compound; space group; case; functional; mean lattice thermal conductivity at 300 K by the Boltzmann equation in a learned potential [W/(m K)]; lattice thermal conductivity in its best direction at 300 K by the Boltzmann equation in a learned potential [W/(m K)]; lattice thermal conductivity in its worst direction at 300 K by the Boltzmann equation in a learned potential [W/(m K)]; ratio of the best direction's lattice thermal conductivity to the worst's at 300 K by the Boltzmann equation in a learned potential; mean lattice thermal conductivity with one isotope of each element at 300 K by the Boltzmann equation in a learned potential [W/(m K)]; mean width of the phonons, as a share of their frequency, at 300 K by the Boltzmann equation in a learned potential [%]; experimental value
ThGeO4; I41/amd; temperature: 300; Boltzmann equation in PET-MAD (on a structure that the potential relaxed and DFT didn't); 9.90; 12.20; 8.80; 1.40; 10.00; 1.4; -
NaZnInTe₃; Cc, no. 9; temperature: 300; Boltzmann equation in PET-MAD, on a structure that the potential relaxed and DFT didn't; 0.90; 1.02; 0.81; 1.26; 0.90; 4.2; -
NaCuO2; Cmcm; temperature: 300; Boltzmann equation in PET-OMAD, on a structure that the potential relaxed and DFT didn't; 5.31; 10.70; 2.25; 4.76; 5.34; 4.1; -
YZnPS; P3m1; temperature: 300; Boltzmann equation in PET-MAD, on a structure that the potential relaxed and DFT didn't; 7.81; 8.05; 7.31; 1.10; 7.91; 1.7; -
PtSe2; P-3m1; temperature: 300; Boltzmann equation in PET-MAD, on a structure that the potential relaxed and DFT didn't; 35.56; 52.06; 2.55; 20.44; 37.13; 0.4; thermal conductivity 4.6 W/(m K) (give or take 0.7, along c, at room temperature, by frequency-domain thermoreflectance, on a bulk crystal)
Cs₂OsO₄F₂; Cmc2₁, no. 36; temperature: 300; Boltzmann equation in PET-MAD, on a structure that the potential relaxed and DFT didn't; 0.51; 0.58; 0.43; 1.34; 0.51; 6.1; -
MgHfN₂; I4₁/amd, no. 141; temperature: 300; Boltzmann equation in PET-MAD (on a structure that the potential relaxed and DFT didn't); 16.00; 16.30; 15.9; 1.02; 16.30; 1.5; -
RbCaAs; P4/nmm, no. 129; temperature: 300; Boltzmann equation in PET-MAD (on a structure that the potential relaxed and DFT didn't); 1.50; 1.90; 0.80; 2.34; 1.50; 3.5; -
chalcopyrite CuAlTe₂; -; temperature: 300; Boltzmann equation in PET-MAD (on a structure that the potential relaxed and DFT didn't); 10.40; 10.60; 10.1; 1.04; 10.60; 1.0; thermal conductivity 3.25 W/(m K) (chalcopyrite)
BaBe2N2; I4/mcm; temperature: 300; Boltzmann equation in PET-MAD (on a structure that the potential relaxed and DFT didn't); 13.00; 16.60; 5.60; 2.95; 13.00; 1.7; -
HgZrAs₂O₈; I4̄, no. 82; temperature: 300; Boltzmann equation in PET-OMat (on a structure that the potential relaxed and DFT didn't); 2.70; 3.30; 1.40; 2.39; 2.70; 2.2; -
HgGeTeO₆; P312, no. 149; temperature: 300; Boltzmann equation in PET-MAD (on a structure that the potential relaxed and DFT didn't); 5.00; 6.20; 2.70; 2.32; 5.10; 1.5; -